Computed values

According to PBEsol, NaHoO₂ (space group R3̄m) (remark: 4f levels left out) has a computed bandgap of 4.2 eV. At the HSE06 level, Na₃PO₄ (space group I4̄2m) shows a computed bandgap of 5.7 eV. According to r2SCAN, Na2Zn(CO3)2 (space group R-3) has a computed bandgap of 4.4 eV. At the PBE level, Fe2Co3 (space group Pnma) shows a computed bandgap of 0.0 eV. At the HSE06 level, Cs4Sn3I2Br10 (space group Cm) shows a computed bandgap of 0.8 eV. At the G0W0 with spin-orbit coupling level, KH₄IF₄ (space group Amm2) shows a computed bandgap of 7.4 eV. At the r2SCAN level, HfCo₃B (space group P4/mbm) shows a computed bandgap of 0.0 eV. At the r²SCAN+U+rVV10 level, NaMnO2 (space group P21/m) shows a computed bandgap of 2.0 eV. According to r²SCAN+rVV10, EuNi2P4 (space group Fddd) has a computed bandgap of 0.0 eV. Experiment gives it a band gap of 0 eV (metallic, no gap). At the r2SCAN level, VMnIrGa (space group Imm2) shows a computed bandgap of 0.0 eV. At the r²SCAN+rVV10 level, NiFeS (space group Cmcm) shows a computed bandgap of 0.0 eV. According to r2SCAN, Sc₄OsCl₅ (space group C2/m) has a computed bandgap of 0.0 eV. At the HSE06 level, CsBF₄ (space group P4/n) shows a computed bandgap of 9.9 eV. At the HSE06 level, Ba₂SrMoO₆ (space group C2/m) shows a computed bandgap of 3.5 eV. At the HSE06 level, LiCa₂AuN₂ (space group P4₂/mnm) shows a computed bandgap of 1.8 eV. At the r2SCAN level, HfTi₂B₆ (space group P6/mmm) shows a computed bandgap of 0.0 eV. According to HSE06, Na₅TlS₄ (space group Pmn2₁) has a computed bandgap of 2.6 eV. At the HSE06 level, KAsSe2 (space group Cc) shows a computed bandgap of 2.3 eV. At the GW (G0W0 from r²SCAN) level, Ba₅SrSi₂O₁₀ (space group Fmm2) shows a computed bandgap of 5.8 eV. At the HSE06 level, LaBiN₂ (space group C2/c) shows a computed bandgap of 1.3 eV. According to PBE, tetragonal KSbF₆ (space group P4₂/mcm) has a computed bandgap of 5.0 eV. At the HSE06 level, K₄PbO₃ (space group P1̄) shows a computed bandgap of 3.2 eV. According to r²SCAN+rVV10, HfGeF₈ (space group C2/c) has a computed bandgap of 6.3 eV. At the HSE06 level, Li₄TeO₅ (space group I4/m) shows a computed bandgap of 4.5 eV.